{"formula": "tricesium arsenide", "sg": "P63cm", "xc": "HSE06", "computed smallest direct gap [eV]": 0.71, "computed band-gap energy (incl. SOC) [eV]": 0.65}
{"formula": "lanthanum yttriate", "sg": "Cm", "xc": "HSE06", "computed smallest direct gap [eV]": 5.33, "computed band-gap energy (incl. SOC) [eV]": 5.08, "volumetric mass density [g/cm³]": 6.00, "energy relative to competing phases [meV/atom]": 52}
{"formula": "Na3Lu4YAg2O10", "sg": "R-3m", "xc": "HSE06", "computed smallest direct gap [eV]": 4.54}
{"formula": "double perovskite lanthanum magnesium titanate", "xc": "r2SCAN", "computed smallest direct gap [eV]": 3.68}
{"formula": "Rb2CaHgF6", "sg": "P21/c", "xc": "HSE06", "computed smallest direct gap [eV]": 5.66, "computed band-gap energy (incl. SOC) [eV]": 5.21}
{"formula": "Bi4Al5Ir3O18", "sg": "P2", "xc": "HSE06", "computed smallest direct gap [eV]": 2.35, "computed band-gap energy (incl. SOC) [eV]": 1.77}
{"formula": "AlSeI", "sg": "Pnma", "xc": "HSE06", "computed smallest direct gap [eV]": 2.56}
{"formula": "BaIn2Te4", "sg": "I422", "xc": "r2SCAN", "computed smallest direct gap [eV]": 1.49}
{"formula": "InAlP2", "sg": "Pmn21", "xc": "HSE06", "computed smallest direct gap [eV]": 2.08, "experiment": "In0.5Al0.5P (zincblende random alloy, F-43m): smallest direct gap = 2.6 eV (film, low-temperature optical absorption)"}
{"formula": "Ca3CdO4", "sg": "I4/mmm", "xc": "HSE06", "computed smallest direct gap [eV]": 4.15, "computed band-gap energy (incl. SOC) [eV]": 3.28}
{"formula": "calcium pyroniobate", "sg": "Fd-3m", "xc": "HSE06", "computed smallest direct gap [eV]": 2.93}
{"formula": "Cs6Rb8Si4Te3F24", "sg": "R-3m", "xc": "HSE06", "computed smallest direct gap [eV]": 3.17, "computed band-gap energy (incl. SOC) [eV]": 2.79}
{"formula": "Li2Nb4O11", "sg": "C2/c", "xc": "HSE06", "computed smallest direct gap [eV]": 4.37}
{"formula": "Na2ZnGeO4", "sg": "I-4", "xc": "HSE06", "computed smallest direct gap [eV]": 4.50, "volumetric mass density [g/cm³]": 3.89, "energy relative to competing phases [meV/atom]": 12}
{"formula": "BaSrBe4N4", "sg": "P4/mmm", "xc": "HSE06", "computed smallest direct gap [eV]": 1.96, "computed band-gap energy (incl. SOC) [eV]": 1.91}
{"formula": "Na2SrLa2CdTe2O12", "sg": "P1", "xc": "HSE06", "computed smallest direct gap [eV]": 4.77, "computed band-gap energy (incl. SOC) [eV]": 4.63}
{"formula": "Tm2BeO4", "sg": "Pnma", "xc": "HSE06", "remark": "4f levels left out", "computed smallest direct gap [eV]": 5.81, "computed band-gap energy (incl. SOC) [eV]": 5.80}
{"formula": "PdPtS2", "sg": "P42/m", "xc": "HSE06", "computed smallest direct gap [eV]": 0.98}
{"formula": "Hf2(BO4)(PO4)", "sg": "I-4", "xc": "HSE06", "computed smallest direct gap [eV]": 5.74, "computed band-gap energy (incl. SOC) [eV]": 5.52}
{"formula": "PbNd6O4(PO4)4", "sg": "P-1", "xc": "HSE06", "remark": "4f levels left out", "computed smallest direct gap [eV]": 5.61}
{"formula": "Na2InGaTe4", "sg": "I-42m", "xc": "HSE06", "computed smallest direct gap [eV]": 1.25, "computed band-gap energy (incl. SOC) [eV]": 0.99}
{"formula": "Cd4SiTe6", "sg": "Cc", "xc": "HSE06", "computed smallest direct gap [eV]": 1.11}
{"formula": "Cs3CoFeWN4", "sg": "P-1", "xc": "HSE06", "computed smallest direct gap [eV]": 2.04}
{"formula": "Se8S", "sg": "C2", "xc": "HSE06", "computed smallest direct gap [eV]": 1.89, "computed band-gap energy (incl. SOC) [eV]": 1.70}
{"formula": "GdBO3", "sg": "C2/c", "xc": "HSE06", "computed smallest direct gap [eV]": 7.01}
{"formula": "distrontium stannate", "sg": "Pbam", "xc": "HSE06", "computed smallest direct gap [eV]": 4.21, "experiment": "Sr2SnO4 (Cmce): optical gap = 4.6 eV (roughly, at an unstated temperature, by optical absorption)"}
{"formula": "Ba2In2O5", "sg": "Pbam", "xc": "r2SCAN+U", "computed smallest direct gap [eV]": 1.72, "experiment": "Ba2In2O5 (Ima2): optical gap = 2.94 eV (at an unstated temperature, by diffuse reflectance spectroscopy, on a polycrystal)"}
{"formula": "Sb5O6Cl3", "sg": "R-3c", "xc": "HSE06", "computed smallest direct gap [eV]": 3.62, "computed band-gap energy (incl. SOC) [eV]": 3.50, "volumetric mass density [g/cm³]": 4.70, "energy relative to competing phases [meV/atom]": 161}
{"formula": "Be4PoTe3", "sg": "I-42m", "xc": "HSE06", "computed smallest direct gap [eV]": 2.51, "computed band-gap energy (incl. SOC) [eV]": 1.84}
{"formula": "NaTaWS4", "sg": "Pmmn", "xc": "HSE06", "computed smallest direct gap [eV]": 1.91}
{"formula": "titanium(IV) oxide", "sg": "Pbca", "xc": "HSE06", "computed smallest direct gap [eV]": 3.72, "experiment": "TiO2 (anatase, I41/amd): smallest direct gap = 3.5 eV"}
{"formula": "NaBeSi3P5", "sg": "C2/c", "xc": "HSE06", "computed smallest direct gap [eV]": 1.45}